Ta2SrK2O7 [I4/mmm, tetragonal], uniaxial strain ∥ [110]: -1% / HSE / unit cell dimension a 3.964 angstrom / lattice parameter c 21.91 angstrom / ρ_calc 6.174 g/cm^3 / average nearest-neighbor distance ⟨dNN⟩ 2.144 angstrom / shortest O–neighbor distance in the first coordination shell 1.848 angstrom / distance from oxygen to the furthest atom in its first coordination sphere 2.107 angstrom; vs experiment: unstrained Ta2SrK2O7 (I4/mmm): a = 3.986, c = 21.785 Å (powder X-ray diffraction)
AlYSc2N4 [Cm, monoclinic] / WC / theoretical min. direct gap 1.259 eV
1T-platinum disulfide, under +6.75% shear between [11-20] and [0001] / TASK / average electron effective mass 0.34 m_0
IrW4MoTa6 [Imm2, orthorhombic] / r²SCAN / enthalpy of formation -0.25 eV atom⁻¹
RuLu2LiO6 [C2/m, monoclinic] / AK13 / theoretical band gap 0.87 eV
Kr [P63/mmc], -1% uniaxial strain along [1-100] / HSE06+D3 / softest optical mode frequency at q = 0 (negative if unstable) 17.78 cm-1
GaCd2AgSe4 [Cm, monoclinic] / r²SCAN (remark: doubtful: the gap is so narrow that the bands may be crossed or inverted) / theoretical band gap 0.09 eV; vs experiment: GaCd2AgSe4 (phase not stated): band gap = 1.74 eV (77 K, approximate value)
Al6AgCoRu2 [Amm2, orthorhombic], external pressure of 15 GPa / HSE / atomic volume 12.7 Å^3/atom
BeMgSi2As4 [I-4, tetragonal], (001) plane strained biaxially by -2% / HSE / theoretical min. direct gap 1.813 eV / hole effective mass (harmonic mean over directions) 0.270 m_0 / ΔE vs. the undeformed cell 6.483 meV per atom / half-trace of the in-plane stress tensor (compression negative) -2.497 GPa
cubic perovskite strontium metasilicate, -1.5% (001) biaxial strain, out-of-plane dimension fixed / HSE / average nearest-neighbor distance ⟨dNN⟩ 1.953 angstrom / shortest Si–neighbor distance in the first coordination shell 1.799 angstrom / distance from silicon to the furthest atom in its first coordination sphere 1.826 angstrom
SnCa3F2 [Cmcm, orthorhombic], external pressure of 1 GPa / r²SCAN (remark: doubtful) / average electron effective mass 0.67 m_0
Mn2Ni3 [R-3m], -3.6% biaxial strain in the (10-10) plane / r²SCAN (remark: doubtful) / density of states N(E) averaged over approximately EF ± 0.2 eV 1.201 states/eV per atom / maximum atom-resolved spin moment 1.673 μ_B
Nb2AuCuAg4Te8 [I-4m2, tetragonal], external pressure of 3 GPa / MACE-MPA-0+D3(BJ) (machine-learned potential) / atomic volume 26.9 Å^3/atom
MgGeAs2 [I-42d], +2.4% biaxial strain in the (100) plane, other dimensions held / TASK / average electron effective mass 0.16 m_0
In3MgBa [I-4m2, tetragonal], uniaxial strain ∥ [100]: -1.5% / BEEF-vdW / density of states N(E) averaged over approximately EF ± 0.2 eV 0.328 states/eV per atom / ΔE vs. the undeformed cell 1.129 meV per atom / σ_uniaxial (tensile > 0) -0.733 GPa
Ni3CoHf4Si4 [Pmm2, orthorhombic], using the V4CoNi3Si4 cell parameters / vdW-DF-C09 / theoretical band gap 0.00 eV
NiHfGeSi [P4/nmm, tetragonal] / WC (remark: doubtful: it includes the strain energy of another functional's geometry) / enthalpy of formation -0.65 eV atom⁻¹
PtCo5NbTi [Pmm2, orthorhombic] / r²SCAN / compression modulus 252 GPa
ZrNbN2 [P-6m2, hexagonal] / r²SCAN (remark: doubtful) / average vF 4.243 10⁵ m/s
CrSO4 [C2/c, monoclinic] / HSE / theoretical band gap 4.91 eV
Ni3Ga [I4/mmm] / optB86b-vdW (remark: doubtful: the average over energy may be far from the value at the Fermi level itself, and can even change the other way) / density of states N(E) averaged over approximately EF ± 0.2 eV 1.271 states/eV per atom
LN-type zinc metatitanate / CAM-B3LYP / theoretical min. direct gap 7.800 eV; vs experiment: ZnTiO3 (R-3): band gap = 3.06 eV
SnGe7C2 [I-4m2, tetragonal], +1.5% strain along [100], no Poisson relaxation / r²SCAN / ΔE vs. the undeformed cell 1.593 meV per atom / σ_uniaxial (tensile > 0) 1.937 GPa
SnCuLa3Se7 [P63, hexagonal], (0001) plane strained biaxially by +1% / PET-OMAD-S (machine-learned potential) / ΔE vs. the undeformed cell 1.181 meV per atom / half-trace of the in-plane stress tensor (compression negative) 0.743 GPa